First-principles data

| Formula | Space group | Case | experiment | Functional | Remark | Result |
|---|---|---|---|---|---|---|
| Bi4O12Si3 | #220 | -1.6% strain applied along the [001] axis | unstrained Bi4O12Si3 (I-43d): volume 14.32 Å³/atom (diffraction) | PET-MAD-S 1.6 (machine-learned potential) | - | volume 14 Å³/atom |
| Lu2Pd2Sn | #127 | - | - | LDA | - | density of states within about 0.2 eV of the Fermi level 0.511 states/eV per atom |
| Mo3ReS8 | #44 | -1.2% strain applied along the [100] axis | - | PBE+D3(BJ) | - | density of states within about 0.4 eV of the Fermi level 0.231 states/eV per atom; energy relative to the unstrained cell 1.450 meV/atom; uniaxial stress, positive in tension -2.290 GPa |
| TiVO4 | Cmmm | +3% biaxial strain in the (001) plane, other dimensions held | - | PBE | - | net magnetic moment 0.2 μB/atom |
| Mg2CaHgO4 | R3m | - | - | PBE+D3(BJ) | - | density 6.270 g/cm³; mean distance to the nearest neighbour 2.228 Å; lattice constant a 3.191 Å; lattice constant c 31.82 Å; mean distance from the Ca site to its 6 nearest neighbours 2.308 Å |
| Rb12IClBr10 | C2/m | at 4.5 GPa | - | AM05 | - | mean electron effective mass 0.30 m_e |
| CaCdFP | #129 | - | - | PBE | - | formation energy -1.7 eV/atom |
| Mo5B2Si | I4/mcm | +2.4% biaxial strain in the (001) plane | - | PBEsol | - | density of states within about 0.4 eV of the Fermi level 0.633 states/eV per atom; energy relative to the unstrained cell 19.88 meV/atom; mean in-plane stress, positive in tension 10.21 GPa |
| GePb4Sn3 | #3 | -2% strain applied along the [001] axis | - | r²SCAN | - | theoretical band gap 0.0 eV |
| Al4RhRu3 | #229 | - | - | PBEsol | - | volume 13 Å³/atom |
| rock salt CsI | - | (001) in-plane biaxial strain of -3% | unstrained CsI (Pm-3m): band gap 6.2 eV | PBE+D3(BJ)+SOC | - | theoretical smallest direct gap 3.807 eV |
| CdAl2Se2Te2 | P1 | - | - | PBEsol | - | hole mass (harmonic mean over directions) 0.283 m_e; energy relative to the C2 order with 67% unlike pairs 37.85 meV/atom |
| C4NbTa3 | #65 | - | - | PET-OMat-S (machine-learned potential) | without LO-TO splitting | highest zone-center phonon frequency 657 cm-1 |
| As2In5P3 | #160 | P = 1.5 GPa | - | PET-MAD-S 1.6 (machine-learned potential) | - | volume 26 Å³/atom |
| AuIr | #221 | - | - | LDA | doubtful | volume 15 Å³/atom |
| MnO2 | #102 | (001) in-plane biaxial strain of -2% | unstrained MnO2 (pyrolusite, P42/mnm): density 5.026 g/cm³ (specific gravity) | PBE | - | lattice constant a 4.350 Å; lattice constant c 2.916 Å; density 5.234 g/cm³; mean distance to the nearest neighbour 1.866 Å; shortest distance from Mn to its first shell of neighbours 1.866 Å; longest distance from Mn to its first shell of neighbours 1.901 Å |
| CTiZr2 | #194 | - | - | PBE | - | theoretical band gap 0.0 eV |
| μ-phase Fe6Ta7 | - | - | - | WC | doubtful: it includes the strain energy of another functional's geometry | formation energy -0.2 eV/atom |
| InN3ScY | #44 | - | - | PBEsol | - | mean electron effective mass 0.38 m_e |
| CuLi2NaO2 | #107 | (001) in-plane biaxial strain of +3% | - | PBEsol | - | energy relative to the unstrained cell 4.672 meV/atom; mean in-plane stress, positive in tension 2.350 GPa |
| Cd3ZnS4 | Pm | +0.5% biaxial strain in the (001) plane | - | PBE | - | theoretical band gap 1.2 eV |
| WSSe | - | sheet, -1.5% biaxial strain in its plane | - | rSCAN | doubtful | electron affinity 3.3 eV |
| AsBrPbSr | #25 | - | - | PET-MAD-S 1.6+D3(BJ) (machine-learned potential) | - | lowest optical phonon at the zone centre (negative if imaginary) -34.30 cm⁻¹ |
| hexagonal La2O3 | - | (0001) in-plane biaxial strain of +0.5% | - | PBE+D3(BJ) | - | energy relative to the unstrained cell 0.585 meV/atom; mean in-plane stress, positive in tension 1.129 GPa |